DFT results

Task: estimate the r2SCAN meta-GGA result for BeCaN3P [Cc, #9].
Answer: magnetization M 0.00 μ_B/atom

Q: What does r2SCAN+rVV10 give for BiEuO3 [P4/nmm, #129] (remark: the magnetic order is undecided)?
A: The largest local moment is 5.94 μ_B, the J_s is 0.87 T, the absolute spin polarisation at the Fermi level is 84 % and the energy advantage of parallel spin alignment over the best alternative arrangement is 0.0 meV per magnetic atom.

Q: What does r2SCAN meta-GGA give for O2RbTl [I-42d, #122]?
A: The magnetization M is 0.00 μ_B/atom.

Task: estimate the r2SCAN meta-GGA result for MgPb5 [C2/m, #12].
Answer: crystallographic density D_x 9.86 g/cc, decomposition energy (negative if stable) 40 meV/atom, energy of cohesion 2.64 eV per atom and electronic density of states at the Fermi level N(E_F) 0.48 per eV per atom

Q: What does r2SCAN+rVV10 give for CsTaS4 [Cmcm]?
A: The magnetization M is 0.00 μ_B/atom.

Task: estimate the r2SCAN+rVV10 result for delafossite silver cobalt oxide [R-3m, #166].
Answer: magnetization M 0.00 μ_B/atom

Q: What does r2SCAN meta-GGA give for TiCuGa [P63/mmc]?
A: The ΔE_f is -0.38 eV per atom.

Measurements on Cs3Bi2Br9 (P-3m1) find a band gap of 2.56 eV (undoped).
Q: What does HSE06 with spin-orbit coupling give for Cs3Bi2Br9 [P-3m1]?
A: The theoretical E_g is 2.24 eV.

Q: What does r2SCAN+U give for rutile CrO2 [P42/mnm] (metal: Li, role: cathode)?
A: The mean discharge potential against lithium with a lower cut-off of 1.5 V is 3.41 V, the specific capacity for lithium down to 1.5 V is 319 mAh/g and the volume expansion on discharge to 1.5 V vs. Li metal is 23 %.

Q: What does r2SCAN+rVV10 give for S4TaTl3 [I-43m, #217]?
A: The shear modulus is 7 GPa and the Young modulus is 19 GPa.

Q: What does r2SCAN meta-GGA give for Mn2Co3As [P-3m1]?
A: The crystallographic density D_x is 8.57 g/cc, the energy of cohesion is 4.12 eV per atom and the electronic density of states at the Fermi level N(E_F) is 0.314 per eV per atom.

Task: estimate the r2SCAN meta-GGA result for Na2HfS3 [C2/m].
Answer: average volume per atom 20.7 Å³ per atom

Q: What does DFT (PBE) give for Li2La2CS2 [R-3m]?
A: The crystallographic density D_x is 4.33 g/cc, the decomposition energy (negative if stable) is 69 meV/atom and the energy of cohesion is 4.85 eV per atom.

Q: What does DFT-LDA give for F6SnTh [P3, #143] (compare: mixture)?
A: The volume in the local-density approximation is 15.70 Å³ per atom and the LDA formation energy is -3.605 eV per atom.

Task: estimate the r2SCAN+rVV10 result for CsLaTe2 [R-3m, #166].
Answer: crystallographic density D_x 5.10 g/cc, decomposition energy (negative if stable) -110 meV/atom and energy of cohesion 4.26 eV per atom

Task: estimate the r2SCAN+rVV10 result for diamminenickel(II) chloride [Imm2, #44].
Answer: ΔE_f -0.65 eV per atom

Q: What does r2SCAN meta-GGA give for Fe2LiO4Rb [P6322, #182]?
A: The average volume per atom is 15.6 Å³ per atom.

Task: estimate the PBE+U result for Cr3O6Rb2 [P-31m, #162] (remark: the magnetic order is undecided).
Answer: magnetization M 0.73 μ_B/atom

Q: What does DFT (PBE) give for RbTe2V [R-3m, #166]?
A: The crystallographic density D_x is 5.18 g/cc, the decomposition energy (negative if stable) is 35 meV/atom, the energy of cohesion is 3.30 eV per atom and the electronic density of states at the Fermi level N(E_F) is 1.10 per eV per atom.

Q: What does r2SCAN+rVV10 give for KMo3As3 [P63/m]?
A: The ΔE_f is -0.23 eV per atom.

Task: estimate the r2SCAN meta-GGA result for B2SnTeZr4 [P-6m2, #187].
Answer: compression modulus 118 GPa

Q: What does r2SCAN meta-GGA give for FeCo2Be [Fm-3m]?
A: The crystallographic density D_x is 7.55 g/cc, the decomposition energy (negative if stable) is 54 meV/atom, the energy of cohesion is 4.63 eV per atom and the electronic density of states at the Fermi level N(E_F) is 0.63 per eV per atom.

Measurements on AuClTe2 (Cmcm) find a volume of 26.16 Å³/atom (diffraction).
Q: What does r2SCAN+rVV10 give for AuClTe2 [Cmcm, #63]?
A: The average volume per atom is 28.9 Å³ per atom.

Q: What does r2SCAN+rVV10 give for Eu3SnI2 [P-3m1]?
A: The crystallographic density D_x is 6.53 g/cc, the decomposition energy (negative if stable) is 149 meV/atom, the energy of cohesion is 3.43 eV per atom and the electronic density of states at the Fermi level N(E_F) is 0.76 per eV per atom.